Calculations on BaPdO3 (Pm-3m) with TASK yield a density of states within about 0.2 eV of the Fermi level of 0.994 states/eV per atom.

Calculations on AlB2-type CrB₂ with HISS yield a density of states within about 0.2 eV of the Fermi level of 0.160 states/eV per atom, a spin polarisation near the Fermi level of 2.52 % and a largest spin moment on one atom of 2.573 μB. When it is measured, the ordered moment is 0.5 μB (hexagonal C32 (AlB2-type), single crystal, for Cr, neutron scattering).

With MS2, we obtain for MoP (P6₃/mmc) a density of states within about 0.2 eV of the Fermi level of 0.429 states/eV per atom, a mean Fermi velocity of 5.881 10⁵ m/s and an energy relative to the WC type structure of 44.39 meV/atom.

Calculations on Zr₂InN (R3m) with LDA yield a density of states within about 0.2 eV of the Fermi level of 0.454 states/eV per atom and a mean Fermi velocity of 3.721 10⁵ m/s.

Calculations on HfNi2P2 (P-3m1) with WC (remark: doubtful: the average over energy may be far from the value at the Fermi level itself, and can even change the other way) yield a density of states within about 0.2 eV of the Fermi level of 0.736 states/eV per atom.

With PBEsol+SOC, we obtain for RuAgBi₂O₆ (R3) a density of states within about 0.2 eV of the Fermi level of 0.507 states/eV per atom, a largest spin moment on one atom of 0.287 μB and a largest orbital moment on one atom, in size of 0.011 μB.

With r²SCAN, we obtain for Ag₂Au (I4/mmm) (+1% biaxial strain in the (001) plane) a density of states within about 0.2 eV of the Fermi level of 0.264 states/eV per atom, a mean Fermi velocity of 12.32 10⁵ m/s, an energy relative to the unstrained cell of 0.864 meV/atom and a mean in-plane stress, positive in tension of 0.561 GPa.

Calculations on Zn₃PdAg (C2/c) (on the lattice of Ni3PdAg) with HSE06 yield a density of states within about 0.2 eV of the Fermi level of 0.216 states/eV per atom.

Calculations on MoSeTe (P3̄m1) with r2SCAN+rVV10 yield a density of states within about 0.2 eV of the Fermi level of 0.400 states/eV per atom.

Calculations on Zr₃Ga (Pm3̄n) with PBEsol yield a density of states within about 0.2 eV of the Fermi level of 1.160 states/eV per atom, a shear modulus (Hill average) of 55.40 GPa, a Young's modulus (Hill average) of 142.2 GPa, an elastic constant C11 of 204.1 GPa, an elastic constant C12 of 61.75 GPa and an elastic constant C44 of 46.83 GPa.

Calculations on Sc₃SeTe₂ (Immm) with LDA yield a density of states within about 0.2 eV of the Fermi level of 0.612 states/eV per atom.

With PBEsol, we obtain for AgIn₅ (P6̄2m) a density of states within about 0.2 eV of the Fermi level of 0.428 states/eV per atom, a Drude plasma energy (mean over directions) of 8.140 eV, a Drude plasma energy (in the basal plane) of 8.180 eV, a Drude plasma energy (along c) of 8.059 eV, a resistivity times mean free path, ρλ (mean over directions) of 9.072 10⁻¹⁶ Ω m² and a resistivity times mean free path, ρλ (in the basal plane) of 9.087 10⁻¹⁶ Ω m².